| Formula | Space group | Case | experiment | Functional | Remark | Result |
|---|---|---|---|---|---|---|
| W₃P | I4̄2m | - | - | r2SCAN meta-GGA | - | proportion of the equilibrium crystal habit covered by {001} faces 0.4 % |
| Al2SnTe | I-42d | (211) surface | - | r2SCAN meta-GGA | - | surface energy per unit area 0.59 J m-2 |
| Mg₃BaGeN₄ | Cm | - | - | HSE06 hybrid DFT | - | total magnetic moment per atom 0.00 μ_B/atom |
| IrFe₄ (310) | I4/m | - | - | RPBE | - | O adsorption energy (RPBE) -0.738 eV |
| V₃CAs | Cmcm | - | - | GGA-PBEsol | - | volumetric mass density 6.79 g cm⁻³; decomposition energy (negative if stable) -3 meV atom⁻¹; D(E_F) 0.76 per eV per atom |
| Zn₂Ge₃O₈ | P4₃32 | - | - | HSE06 hybrid DFT | - | total magnetic moment per atom 0.00 μ_B/atom |
| BiOS | I4/mmm | - | - | vdW-DF3-opt2 | - | atomic volume 18.9 Å3/atom |
| rock-salt CdS | - | - | CdS (P63mc): formation enthalpy -161.9 kJ/mol (single crystal, 298 K) | r2SCAN+rVV10 | - | ΔH_f -0.75 eV per atom |
| VRh3 | Pm-3m | - | volume 13.55 Å³/atom (diffraction) | r2SCAN meta-GGA | - | atomic volume 13.4 Å3/atom |
| ZrTiC | C2/m | - | - | r2SCAN meta-GGA | - | atomic volume 15.2 Å3/atom |
| Ti₃GaN₂ | P6₃/mmc | dilute Nb impurity | - | r2SCAN meta-GGA | - | Nb solution energy E_sol -0.25 eV; E_sol(Nb) at the solubility limit 0.47 eV; Nb solute misfit volume ΔV 1.2 Å³ |
| Rb₂GeTe₃O₁₂ | R3̄m | - | - | r2SCAN meta-GGA | - | ΔH_f -1.43 eV per atom |
| Sc2Ir3Al | P-3m1 | (10-12) surface | - | r2SCAN meta-GGA | - | surface energy per unit area 2.10 J m-2 |
| Sr3SbAs2 | P-62m | - | - | r2SCAN+rVV10 | - | total magnetic moment per atom 0.00 μ_B/atom |
| BiGa₂P | I4̄2d | sulfur at the phosphorus position | - | a hydrogen-like model (on r2SCAN+rVV10's band mass) | a hydrogen-like estimate | depth of the deepest CTL from the closest band edge (HSE06 hybrid functional) 0.00 eV; S donor level below the conduction band minimum (HSE06) 0.00 eV |
| Ni₂Co₂MgY (011) | Imm2 | - | - | RPBE | - | N adsorption energy (RPBE) -1.11 eV |
| ScAsTe₄ | Pmn2₁ | spin-paired calculation | - | rev-vdW-DF2 | - | calculated bandgap energy 0.00 eV |
| BiIn2GaS6 | P21/m | interstitial Cd | - | the study of a defect in DD-RSH-CAM (with r2SCAN+rVV10's lattice and size correction) | - | E_C − E_D (DD-RSH-CAM) 0.64 eV; depth of the deepest CTL from the closest band edge (DD-RSH-CAM functional) 0.64 eV |
| InGd₃ | Pm3̄m | - | - | r2SCAN meta-GGA | - | atomic volume 29.2 Å3/atom |
| Zn₃FeZr₄ | P4/mmm | - | - | r2SCAN meta-GGA | - | volumetric mass density 7.14 g cm⁻³; decomposition energy (negative if stable) 25 meV atom⁻¹; atomization energy per atom 4.23 eV per atom; D(E_F) 0.49 per eV per atom |
| Mg₂GeSiN₄ | Pc | - | - | a calculation of effective masses (r2SCAN on HSE06's structure, without spin-orbit coupling) | - | DOS effective mass of electrons m_de 0.31 m0; DOS effective mass m_d* for holes 2.27 m0; avg. m_h* 2.02 m0; minimum CB to CB+1 separation ΔE_min around the CBM 1.80 eV; minimum directional electron effective mass 0.31 m0; heaviest principal electron mass 0.33 m0 |
| NiLaB₃O₇ | Cmme | - | - | r2SCAN meta-GGA | - | compression modulus 208 GPa |
| Cr₁₂Ba₁₇NaS₃₆ | C2 | - | - | HSE06 hybrid DFT | the magnetic order is undecided | largest atomic magnetic moment 2.88 μB; J_s 0.01 T; energy change from FM to the most stable non-FM ordering -10 meV per magnetic atom |
| Pd5Au2Ga | I4/mmm | - | - | r2SCAN meta-GGA | - | atomic volume 15.4 Å3/atom |
| cubic perovskite BiBaO₃ (221) | - | - | - | r2SCAN meta-GGA | perhaps lowered by a distortion | surface energy per unit area 0.61 J m-2 |
| Mg15ZnNb32O96 | C2 | - | - | r2SCAN meta-GGA | - | total magnetic moment per atom 0.00 μ_B/atom |
| hexagonal Gd2O2S | P-3m1 | - | optical gap 4.6 eV (roughly, at an unstated temperature) | HSE06 hybrid DFT | - | calculated bandgap energy 4.09 eV |
| Sc₃As₂S | Immm | - | - | r2SCAN meta-GGA | - | atomic volume 19.6 Å3/atom |
| GaHg₂CuSe₄ (101) | I4̄2m | - | - | r2SCAN+rVV10 | - | E_ads of H₂O (this calculation's functional) -0.65 eV |
| ThNF | R3̄m | start: r²SCAN | band gap 3.0 eV (approximate experimental value) | G0W0@r2SCAN | - | smallest direct energy gap from single-shot GW with r²SCAN orbitals and eigenvalues 3.82 eV; energy of the minimum direct gap above E_g in r²SCAN-based G₀W₀ 0.00 eV |
| Lu₃Si₄ | Immm | - | - | r2SCAN meta-GGA | - | total magnetic moment per atom 0.00 μ_B/atom |
| Sn₆PdSr₂ | Cmce | - | - | r2SCAN meta-GGA | - | compression modulus 51 GPa |